First-principles data

Q: What does HSE06 give for ilmenite-type ZnSiO3 in No. 148?
A: The V/N is 9.0 Å³ per atom.
As measured, ZnSiO3 (C2/c) has a volume of 11.05 Å³/atom (diffraction).

Q: What does r²SCAN give for ZrCu2F8 in No. 97?
A: The V/N is 12.8 Å³ per atom.

Task: estimate the HSE03 result for Ni2LaSbC in No. 63.
Answer: V/N 16.8 Å³ per atom

Task: estimate the GGA-PBEsol result for CdZnGe2As4 in No. 1.
Answer: V/N 23.7 Å³ per atom

Q: What does r²SCAN give for In3Rh3Nb3LiNa2 in No. 44?
A: The V/N is 16.6 Å³ per atom.

Q: What does SevenNet-l3i5 (machine-learned potential) give for Nb3Se in Pm-3n?
A: The V/N is 17.1 Å³ per atom.

Task: estimate the MACE-MPA-0 (machine-learned potential) result for Ir3AlY2 in No. 166.
Answer: V/N 18.3 Å³ per atom

Q: What does r²SCAN give for AlTi2C in No. 160?
A: The V/N is 13.9 Å³ per atom.

Task: estimate the r²SCAN result for In4Hf3O12 in P1.
Answer: V/N 12.2 Å³ per atom

Task: estimate the r²SCAN result for AuScBa in No. 129.
Answer: V/N 30.1 Å³ per atom

Q: What does r²SCAN give for CoRu2 in No. 187?
A: The V/N is 12.7 Å³ per atom.

Q: What does r²SCAN give for AuPt in No. 65?
A: The V/N is 16.5 Å³ per atom.

Task: estimate the PET-MAD-S 1.6 (machine-learned potential) result for Au2Cu4MgZn in C222.
Answer: V/N 14.0 Å³ per atom

Q: What does PET-OMat-S (machine-learned potential) give for VCo2Ga3 in P4/mmm?
A: The V/N is 12.7 Å³ per atom.

Q: What does GGA-PBEsol give for FeNb6As2 in No. 189?
A: The V/N is 16.2 Å³ per atom.

Task: estimate the LDA result for OsOBr2 in No. 71.
Answer: V/N 19.1 Å³ per atom

Q: What does GGA-PBEsol give for Zn2AuPd8 in No. 12?
A: The V/N is 14.5 Å³ per atom.

Task: estimate the EAM (force field) result for PdCo in No. 187.
Answer: V/N 13.2 Å³ per atom

Q: What does MACE-MPA-0 (machine-learned potential) give for PtNiRuTa in No. 47?
A: The V/N is 14.4 Å³ per atom.

Task: estimate the r²SCAN result for Zn2Mg2SrO5 in No. 12.
Answer: V/N 11.3 Å³ per atom

Task: estimate the r²SCAN result for Mg3Y3IrPt2 in P-62m.
Answer: V/N 21.0 Å³ per atom

Task: estimate the r²SCAN+D3(BJ)-ATM result for Cu2O in No. 96.
Answer: V/N 12.5 Å³ per atom
Experimentally, Cu2O (Pn-3m) has a volume of 12.96 Å³/atom (diffraction).

Q: What does PET-OMat-S (machine-learned potential) give for ZnAu4 in No. 166?
A: The V/N is 17.4 Å³ per atom.

Task: estimate the GGA-PBEsol result for PdCoZr4 in No. 124.
Answer: V/N 18.6 Å³ per atom

Task: estimate the GGA-PBEsol result for Bi3InTe4 in No. 139.
Answer: V/N 32.2 Å³ per atom

Task: estimate the GGA-PBEsol result for PbCo2La2Ge3Si2 in No. 5.
Answer: V/N 18.7 Å³ per atom

Q: What does MACE-MPA-0 (machine-learned potential) give for Au2Sr4N in No. 139?
A: The V/N is 30.2 Å³ per atom.

Task: estimate the HISS result for Ca2LaYGa4Si2Ge2 in C2/m.
Answer: V/N 22.1 Å³ per atom

Task: estimate the GGA-PBEsol result for Al2RhMo5 in No. 115.
Answer: V/N 14.7 Å³ per atom

Task: estimate the r²SCAN result for MnCu2GeTe4 in No. 42.
Answer: V/N 27.9 Å³ per atom

Q: What does MACE-MPA-0 (machine-learned potential) give for Sr5Ba3S8 in No. 38?
A: The V/N is 30.1 Å³ per atom.

Task: estimate the GGA-PBEsol result for ScNiSn in F-43m.
Answer: V/N 18.8 Å³ per atom
When ScNiSn (Pnma) is measured, the volume is 18.03 Å³/atom (diffraction).